{"compound": "CaSnN2", "space_group": "Pca21", "method": "HSE06", "calculated band gap [eV]": 2.14, "lab value": "CaSnN2 (R-3m): band gap = 2.3 eV (UV-vis diffuse reflectance)"}
{"compound": "Mg2InSbTe2", "space_group": "No. 160", "method": "HSE06", "calculated band gap [eV]": 1.34}
{"compound": "NaLaSn2(P2S6)2", "space_group": "No. 1", "method": "HSE06", "calculated band gap [eV]": 2.93}
{"compound": "pyrite-type zinc peroxide", "method": "r2SCAN+rVV10", "calculated band gap [eV]": 2.86, "lab value": "ZnO2 (Pa-3): band gap = 4.5 eV (nanostructure, optical measurement)"}
{"compound": "Y2IrAlH12", "space_group": "No. 160", "method": "r2SCANh", "calculated band gap [eV]": 3.67}
{"compound": "Ti2Sn3O10", "space_group": "No. 29", "method": "r²SCAN", "calculated band gap [eV]": 2.82}
{"compound": "CuBO2", "space_group": "No. 119", "method": "HSE06", "calculated band gap [eV]": 3.07}
{"compound": "HfTa2Sb", "space_group": "No. 131", "method": "r²SCAN", "calculated band gap [eV]": 0.00}
{"compound": "ZnGeTeO6", "space_group": "No. 149", "method": "r²SCAN", "calculated band gap [eV]": 2.71}
{"compound": "SbOF", "space_group": "P21/c", "method": "r2SCAN+D4", "calculated band gap [eV]": 3.74}
{"compound": "NaAgZn4Sc2O8", "space_group": "No. 164", "method": "HSE06", "calculated band gap [eV]": 2.60}
{"compound": "K2Ge2TaNbO10", "space_group": "Pna21", "method": "r²SCAN", "calculated band gap [eV]": 4.23}